DFT results

Calculations on the (0001) Rh2Cu2Zn3 surface (space group R-3m) (18.1 Å slab) with r²SCAN yield a surface energy γ of 1.54 J/m^2.
Calculations on a neutral Y vacancy defect in Mg8YZn4 (space group C2/m) (supercell of 52 atoms) with r2SCAN+D3(BJ) yield a DOS within ~0.4 eV of EF of 0.333 states/eV per atom.
Calculations on LaPdAuIn (space group R3m) with PET-MAD-S 1.6 (machine-learned potential) yield a mean atomic volume of 23.0 Å3/atom.
Calculations on the (010) Cd2P3I surface (space group C2/c) (13.9 Å slab) with HSEsol yield a calculated minimum direct energy gap of 0.861 eV. As measured, bulk Cd2P3I (Cc) has a band gap of 1.83 eV.
Calculations on Zr2Ti2PdAu (space group I-4m2) with PET-OMat-S (machine-learned potential) yield an enthalpy of formation of -0.41 eV per atom.
With GGA-PBEsol, we obtain for TiO2 (space group C2/c) a mean atomic volume of 18.8 Å3/atom. Measurements on TiO2 (P42/mnm) find a volume of 10.38 Å³/atom (diffraction).
Calculations on TaRuRh2 (space group Cmcm) with MACE-MPA-0 (machine-learned potential) yield an enthalpy of formation of -0.45 eV per atom.
With AM05, we obtain for the (010) surface of In2MnZr2S6 (space group C2/m) (5.4 Å film) (remark: not the ground state) a total magnetic moment per atom of 0.35 μB per atom.
With r²SCAN, we obtain for neutral interstitial Te in Cd2Zn2Se3Te (space group Pm) (supercell of 32 atoms) a maximum change in position of a host atom of 1.418 Å.
With rev-vdW-DF2, we obtain for a neutral Ti-on-Pt antisite in TiPtS4 (space group P-3m1) (supercell of 24 atoms) a DOS within ~0.4 eV of EF of 0.248 states/eV per atom.
Calculations on the (10-11) surface of YMn6Ge6 (space group P6/mmm) (7.7 Å film) with r²SCAN yield a WF of 4.40 eV.
With r2SCAN+D3(BJ)-ATM+SOC, we obtain for a Sr dopant on a Ta site (site 3 of 3) in TaSe2 (space group P-6m2) (site fraction 1/16) a DOS within ~0.4 eV of EF of 0.559 states/eV per atom.
Calculations on Ta7Rh6 (space group R-3m) with PET-MAD-S 1.6 (machine-learned potential) yield an enthalpy of formation of -0.47 eV per atom.
With HSE12s, we obtain for the (11-20) GdGa2 surface (space group P6/mmm) (4.2 Å slab) a calculated band-gap energy of 0.00 eV.
With PBEsol+D3, we obtain for a 2D form of ordered In0.5Al0.5Cl3 (space group C2) (1L) an ionization energy of 7.74 eV.
Calculations on MgCdZn3Te5 (space group Imm2) with PET-MAD-S 1.6 (machine-learned potential) yield a lowest optical phonon frequency at Γ (imaginary shown as negative) of 34.13 cm-1.
Calculations on the (11-20) surface of HfWSi2C4 (space group P3m1) (4.8 Å film) with r²SCAN yield an average nearest-neighbor distance of 1.904 Å, a distance between the top and bottom atomic planes of the slab of 3.634 Å and a smallest interatomic separation of 1.779 Å.
Calculations on N substituting for O (site 1 of 4) in HfW2TiO8 (space group Imm2) (12.5% N) with HSE (remark: doubtful: a missing or small moment may come from starting with too little spin, or none) yield a DOS within ~0.4 eV of EF of 0.196 states/eV per atom.
With PET-OMat-S (machine-learned potential), we obtain for a neutral Te vacancy (site 3 of 6) in Mg3HgZn2Te6 (space group P3m1) (36-atom cell, from the pure elements) an E_form of 3.31 eV.
With r²SCAN, we obtain for MgCu2SnTe4 (space group P-42m) (remark: doubtful: the average over energy may be far from the value at the Fermi level itself, and can even change the other way) a DOS within ~0.4 eV of EF of 0.188 states/eV per atom.
With vdW-DF-cx, we obtain for a Mg dopant on an In site (site 3 of 4) in In3AsSb2 (space group P-4m2) (site fraction 1/12) (remark: doubtful: it includes the strain energy of another functional's geometry) a substitution energy of -0.09 eV.
Calculations on a Ge dopant on a Se site in tetradymite-type Sb2SeTe2 (site fraction 1/7) with PET-OMat-S (machine-learned potential) (remark: doubtful: it includes the strain energy of another functional's geometry) yield a substitution energy of 1.71 eV.
With GGA-PBEsol, we obtain for MgZn3Se3Te (space group P3m1) an elastic stiffness coefficient c13 of 34.24 GPa, an elastic stiffness coefficient c33 of 102.2 GPa, an elastic stiffness coefficient c44 of 17.85 GPa, a Poisson's ratio νH in the Hill approximation of 0.324, a polycrystalline longitudinal sound velocity of 4.149 km s⁻¹ and a vt (polycrystal) of 2.118 km s⁻¹.
With HSE, we obtain for Ga2Se2S3 (space group Cm) an average nearest-neighbor distance around S (CN = 3) of 2.391 Å.